First-principles data

We ran r2SCAN+rVV10 on a substitutionally disordered alloy of ZnxPb1−xTe (x = 0.629) (F-43m, #216) (remark: The cell didn't keep the structure that is given, since its atoms moved up to 1.3 Å from their sites and it was strained by 11%, so its values are those of a distorted form) and found that its atomic volume is 31.7 A^3/atom. We ran r²SCAN on Sr2Ca2P2O (I4/mmm, #139) and found that its atomic volume is 23.5 A^3/atom. When ThTe2Br2 (C2/m, #12) is calculated with r2SCAN+rVV10, the atomic volume is 35.3 A^3/atom. When CuAlSe2 (I-42d) is measured, the volume is 21.54 Å³/atom (diffraction). When chalcopyrite CuAlSe2 is calculated with r²SCAN, the atomic volume is 21.6 A^3/atom. We ran r2SCAN+rVV10 on a substitutionally disordered alloy of SnxCa1−xTe (x = 0.244) (Fm-3m, #225) and found that its atomic volume is 32.1 A^3/atom. We ran r²SCAN on a substitutionally disordered alloy of BaTixSn1−xO3 (x = 0.095) (Pm-3m, #221) and found that its atomic volume is 14.0 A^3/atom. Measurements on VO2 (C2/m) find a volume of 11.42 Å³/atom (diffraction). We ran r2SCAN+U on VO2(M2) (C2/m) and found that its atomic volume is 9.9 A^3/atom. We ran r²SCAN on a substitutionally disordered alloy of TixFe1−xB (x = 0.75) (Pnma, #62) and found that its atomic volume is 10.0 A^3/atom. We ran r2SCAN+rVV10 on a substitutionally disordered alloy of MoxRu1−xS2 (x = 0.85) (R3m, #160) and found that its atomic volume is 18.0 A^3/atom. When a random alloy of Pb0.25Ir0.75O2 (P42/mnm) is calculated with r²SCAN, the atomic volume is 11.5 A^3/atom. When Mn2RhS6 (C2/m, #12) is calculated with r2SCAN+rVV10, the atomic volume is 18.1 A^3/atom. Measurements on EuC2 (C2/c) find a volume of 18.70 Å³/atom (298 K, diffraction). We ran r²SCAN on EuC2 (I4/mmm, #139) and found that its atomic volume is 16.7 A^3/atom. We ran r²SCAN on a substitutionally disordered alloy of MnAl1−xGax (x = 0.75) (P4/mmm, #123) and found that its atomic volume is 14.1 A^3/atom. When a substitutionally disordered alloy of PtxHf1−xSe2 (x = 0.857) (P-3m1, #164) is calculated with r2SCAN+rVV10, the atomic volume is 22.5 A^3/atom. When a substitutionally disordered alloy of FexNb1−xB (x = 0.733) (Cmcm, #63) is calculated with r²SCAN, the atomic volume is 9.2 A^3/atom. When a substitutionally disordered alloy of CaxLa1−xVO3 (x = 0.75) (Pnma, #62) is calculated with r2SCAN+U, the atomic volume is 11.1 A^3/atom. In the lab, ZnO (P63mc) shows a volume of 11.90 Å³/atom (293 K, diffraction). When ZnO (F-43m) is calculated with r²SCAN, the atomic volume is 11.8 A^3/atom. Measurements on AgC2S2O6F6 (P-1) find a volume of 13.86 Å³/atom (293 K, diffraction). When AgC2S2O6F6 (P-1) is calculated with r2SCAN+rVV10, the atomic volume is 13.2 A^3/atom. We ran r²SCAN on a substitutionally disordered alloy of Y2.25La0.75Ru (Pnma, #62) (remark: The cell didn't keep the structure that is given, since the atoms of one kind of site moved 0.22 Å together, so its values are those of a distorted form) and found that its atomic volume is 28.1 A^3/atom. We ran r²SCAN on a substitutionally disordered alloy of HfxZr1−xB2 (x = 0.5) (P6/mmm, #191) and found that its atomic volume is 10.1 A^3/atom. We ran r2SCAN+rVV10 on CdSnSCl2 (Cmcm) and found that its atomic volume is 24.6 A^3/atom. When Sr3InCrO6 (R-3c, #167) is calculated with r2SCAN+U, the atomic volume is 13.8 A^3/atom. We ran r2SCAN+rVV10 on Al2P2Se6 (R3, #146) and found that its atomic volume is 22.8 A^3/atom. We ran r2SCAN+rVV10 on Ag2MgGeTe4 (I-42m, #121) and found that its atomic volume is 31.4 A^3/atom. We ran r2SCAN+rVV10 on FrPb2F5 (I4/mmm, #139) and found that its atomic volume is 19.1 A^3/atom. When a random alloy of Sr2.2Ba0.8V2O8 (R-3m) is calculated with r²SCAN (remark: The cell didn't keep the structure that is given, since the atoms of one kind of site moved 0.18 Å together, so its values are those of a distorted form), the atomic volume is 14.6 A^3/atom. We ran r²SCAN on a substitutionally disordered alloy of TiIr2.25Zn0.75 (Pm-3m, #221) and found that its atomic volume is 14.3 A^3/atom. We ran r²SCAN on a substitutionally disordered alloy of Zr2Si0.75Ni0.25 (I4/mcm, #140) and found that its atomic volume is 19.2 A^3/atom. When TiV3O8 (Cm, #8) is calculated with r²SCAN, the atomic volume is 11.4 A^3/atom. When Zr5Os4Ag (P4/mmm) is calculated with r²SCAN, the atomic volume is 18.1 A^3/atom. When Nb3VO8 (Cm) is calculated with r2SCAN+U, the atomic volume is 13.3 A^3/atom. We ran r²SCAN on Ba2Zn2F9 (Pnma, #62) and found that its atomic volume is 14.2 A^3/atom.